DFT-HSE06 predicts that Be$_{2}$P$_{2}$Ra in I4/mmm has a computed smallest direct gap of 1.138 eV and a hole mass (harmonic mean over directions) of 0.263 m_e.
DFT-HSE06 gives the CaGeZn (11-20) surface in P6$_{3}$/mmc (4.2 Å thick film) a computed smallest direct gap of 0.266 eV.
r²SCAN+rVV10 gives a two-dimensional (2D) nanosheet of 2H-CdI$_{2}$ in P-3m1 (4L) a computed smallest direct gap of 2.929 eV. Experiment gives CdI2 (P63mc) a smallest direct gap of 3.8 eV (at an unstated temperature, by optical reflectivity, on a single crystal).
HSE12 predicts that the HfS$_{4}$Ti (100) surface in P2$_{1}$ (5.8 Å thick film) has a computed smallest direct gap of 1.111 eV.
DFT-HSE06 gives the AgBS$_{2}$ (001) surface in C2/c (6.9 Å thick film) a computed smallest direct gap of 3.730 eV.
N12-SX predicts that InAlAsSb in Pmn21 has a computed smallest direct gap of 1.166 eV.
HISS predicts that S$_{2}$Zr in Fd-3m has a computed smallest direct gap of 1.637 eV.
DFT-HSE06 predicts that the Te$_{4}$W$_{3}$ (0001) surface in R-3 (7.8 Å thick film) has a computed smallest direct gap of 0.256 eV.
HSEsol predicts that the Al$_{2}$AsGaSb$_{2}$ (010) surface in Cm (4.2 Å thick film) has a computed smallest direct gap of 2.168 eV.
HSE06+D3 gives a two-dimensional (2D) nanosheet of S$_{6}$Se$_{4}$Sn$_{5}$ in C2/m (2L) a computed smallest direct gap of 1.856 eV. In the lab, bulk SnS1.2Se0.8 (alloy, P-3m1) shows an optical gap of 1.71 eV (300 K, piezoreflectance).
sX-LDA gives a two-dimensional (2D) nanosheet of Pt$_{2}$S$_{2}$Se$_{4}$Zr in Cm (2L) a computed smallest direct gap of 1.322 eV.
DFT-HSE06 predicts that CsTaSBr4 in C2 has a computed smallest direct gap of 3.123 eV and a hole mass (harmonic mean over directions) of 1.462 m_e.